Computed values

orthorhombic barium dibromide (Pnma, #62), (0 0 1) surface, film 14.8 angstroms in thickness | PBEsol | ionization energy 6.25 eV
trigonal WSSe (P$\bar{3}$m1, #164), isolated sheet, 3-layer stack | PBE+D3(BJ) (remark: doubtful) | ionization energy 5.19 eV
SnSi3 (R3m), (11-20) surface, 10.2 Å film, hydrogen-capped | HSE06 | ionization energy 4.98 eV
monoclinic CaV$_2$O$_6$ (calcium metavanadate) (C2/m, #12), (0 1 0) surface, film 3.7 angstroms in thickness | PBE | ionization energy 7.22 eV
rhombohedral MgSiN$_2$ (magnesium silicon nitride) (R3m, #160), (11$\bar{2}$0) surface, film 4.6 angstroms in thickness | PBEsol | ionization energy 5.08 eV
monoclinic GeSi$_3$ (C2, #5), (1 0 0) surface, film thickness: 6.7 Å, termination: H | r2SCAN | ionization energy 4.48 eV
delafossite copper(I) gallium oxide (R$\bar{3}$m, #166), (11$\bar{2}$0) surface, film 4.5 angstroms in thickness | r2SCAN | ionization energy 4.72 eV
β-trisilicon tetranitride, (0001) surface, film 7.3 angstroms in thickness | PBE | ionization energy 5.76 eV
orthorhombic Ga$_5$P$_4$As (Imm2, #44), (1 0 0) surface, film 5.9 angstroms in thickness | PW91 | ionization energy 5.39 eV
MoSTe, isolated sheet | PBEsol (remark: doubtful) | ionization energy 5.89 eV
2H-stannic sulfide, isolated sheet, layer number N = 1 | PBE+D3(BJ) | ionization energy 6.76 eV [measured: SnS2 (P-3m1): ionisation energy 6.44 eV (single crystal, 300 K, slight surface contamination, possible band bending, XPS)]
InGa2P3 (P3m1), (11-20) surface, 3.9 Å film | PBE+D3(BJ) | ionization energy 5.37 eV
half-Heusler NbCoSn, (1 1 0) surface, film 8.3 angstroms in thickness | PBEsol | ionization energy 4.38 eV
GeSiO4 (P21/c), (010) surface, 6.6 Å film | PBEsol | ionization energy 8.48 eV
rhombohedral PbSnSeTe (R3m, #160), (11$\bar{2}$0) surface, film 6.6 angstroms in thickness | PBEsol | ionization energy 4.43 eV
B2 caesium bromide, (1 1 0) surface, film 15.0 angstroms in thickness | HSE06@PBE | ionization energy 6.05 eV [measured: CsBr (Pm-3m): ionisation energy 7.29 eV (photoelectric threshold)]
monoclinic Hf$_3$ZrSe$_8$ (P2/m, #10), isolated sheet, 2-layer stack | PBE+D3(BJ) | ionization energy 5.45 eV
SrCaBr4 (R-3m), (11-20) surface, 10.4 Å film | RPBE | ionization energy 5.90 eV
KAgSb2S4 (C2), (100) surface, 6.8 Å film | PBE+D4 | ionization energy 4.85 eV
tetragonal Na$_2$HgO$_2$ (I4/mmm, #139), (1 1 0) surface, film 7.4 angstroms in thickness | PBE0@PBE | ionization energy 6.51 eV
orthorhombic GeTe (germanium(II) telluride) (Ibam, #72), isolated sheet, layer number N = 1 | LDA | ionization energy 4.89 eV
orthorhombic germanium(II) sulfide (Pnma, #62), isolated sheet, 2-layer stack | vdW-DF-cx | ionization energy 4.99 eV [measured: GeS (orthorhombic layered, Pnma): ionisation energy 5.74 eV (XPS)]
Janus SnSSe (P3m1, #156), isolated sheet, 3-layer stack | PBE+D3(BJ) (remark: doubtful) | ionization energy 6.34 eV
rhombohedral Mg$_3$ZnO$_4$ (R$\bar{3}$m, #166), (11$\bar{2}$0) surface, film 4.5 angstroms in thickness | PBEsol | ionization energy 4.34 eV